1H-CaAlSi
functional: r2SCAN
formation energy: -0.5 eV/atom

Hf(SCN)₂S [C2/m]
functional: r²SCAN, of the electrons alone, at long wavelengths
birefringence: 0.368
refractive index: 2.178

K₃BAs₂ [C2/c]
functional: r²SCAN+rVV10
static dielectric constant: 8

C15 LaPt₂
functional: r2SCAN
volume: 20 Å³/atom
measured: volume = 19.63 Å³/atom (diffraction)

HgNbS₂ [P6̄m2]
functional: r²SCAN+rVV10
ratio of the second-greatest to the greatest of the three principal plasma energies: 1

sodium bisulfide [R3m]
functional: r2SCAN
density: 1.82 g/cm³
measured: NaHS (R-3m): density = 1.79 g/cm³ (given as specific gravity)

orthorhombic praseodymium orthogallate
functional: r2SCAN
formation energy: -2.9 eV/atom

La₂O(IO₃)(IO₄) [Pca2₁]
functional: r²SCAN+D4
lowest optical vibration at Γ: 36 cm⁻¹
highest vibration at Γ, with the longitudinal shift: 800 cm⁻¹
least principal static permittivity: 14.87

SrGa2SiS6 [P1]
functional: r²SCAN+rVV10
remark: without LO-TO splitting
highest zone-center phonon: 547 cm-1

Sc2SnB2 [P-6m2]
functional: r2SCAN
calculated band gap: 0.0 eV

CuPt-ordered In2SbAs [R3m]
functional: PBEsol, quasi-harmonic to first order
mean linear thermal expansion at 300 K by PBEsol: 5.4 10⁻⁶/K
mean linear thermal expansion from 300 to 1000 K by PBEsol: 5.8 10⁻⁶/K
mean Grüneisen parameter at 300 K by PBEsol: 0.61

LiAgY₂S₄ [R3̄m]
functional: r2SCAN
calculated band gap: 2.3 eV

TbSc₄S₅ [R3̄m]
functional: isotropic Eliashberg theory in r²SCAN
superconducting temperature by isotropic Eliashberg theory: 7.6 K

Sr₇Tl₆I₂ [I4/mmm]
functional: r²SCAN+rVV10
calculated band gap: 0.0 eV

HgZn₂F₆ [P3̄1m]
functional: r2SCAN
Fröhlich coupling α of the electrons: 3.31
binding of the electrons' large polaron: 137.2 meV
Fröhlich coupling α of the holes: 8.67
mean energy of the longitudinal polar phonons: 40 meV
electronic permittivity behind the polarons: 2.72
static permittivity behind the polarons: 9.0

half-Heusler MgPtSn
functional: PBE
volume: 21 Å³/atom